Computed values

| compound | symmetry | case | experiment | functional | result |
|---|---|---|---|---|---|
| MgZn3O4 (magnesium zinc oxide) | R3m | - | - | SevenNet-l3i5 (machine-learned potential) | volume 12 Å³/atom |
| CdAl2S2O2 | Imma | - | - | PBE0@PBE | theoretical energy band gap 2.8 eV |
| CdHgSTe | P3m1 | at a (0001) biaxial strain of +0.8%, indices referred to the ordered structure's axes | - | DFT (r2SCAN) | theoretical energy gap between occupied and unoccupied states 0.000 eV |
| Mo3WSi8 (molybdenum tungsten silicide) | Immm | - | - | DFT (PBE) | volume 14 Å³/atom |
| Au-Ag compound AuAg3 | R-3m | (11-20) face, 5.7 Å thick film | - | EAM (force field) | surface formation energy 1.1 J/m^2 |
| full-Heusler MnCo2Ge | - | - | ordered moment 3.25 μB (for Mn, XMCD) | DFT (PBE) | average DOS within approximately ±0.4 eV of the Fermi level 0.373 states/eV per atom; degree of spin polarisation around E_F 68.25 %; maximum atom-resolved spin moment 2.937 Bohr magnetons |
| BeZrB | P-6m2 | - | - | DFT (r2SCAN) | average DOS within approximately ±0.4 eV of the Fermi level 0.385 states/eV per atom |
| SnSSe | P63mc | neutral S antisite on the Se site, biaxially strained by +1.6% in the (0001) plane (ordered-cell indices), supercell of 24 atoms | SnSSe (alloy, P-3m1): band gap 1.59 eV (nanostructure, diffuse reflectance) | hybrid DFT (HSE06) | theoretical widest gap in the density of states around E_F 1.223 eV; theoretical energy gap between occupied and unoccupied states 1.223 eV |
| 1T-HfS2 | P-3m1 | As substituting for S, under -1% of biaxial strain in the (0001) plane, 1 in 18 | - | PBE+D3(BJ) | length of lattice vector a 3.569 Å; length of lattice vector c 5.715 Å; average nearest-neighbor distance at the 3-coordinate dopant site 2.676 Å; change in cell volume per atom -1.081 % |
| tantalum | - | (110)-cut slab, thickness ≈ 14 Å, Ti substituted for the outermost Ta | - | DFT (r2SCAN) | magnetization M 0.5 μ_B/atom |
| MgCd2PAs | P3m1 | neutral Cd vacancy (next to 3 As, 3 Cd and 1 P), vs. pure elements, 30 atoms/cell | - | DFT (PBEsol) | formation energy 1.1 eV |
| ZrNiSi2 | Pmn21 | - | - | DFT (PBEsol) | volume 14 Å³/atom |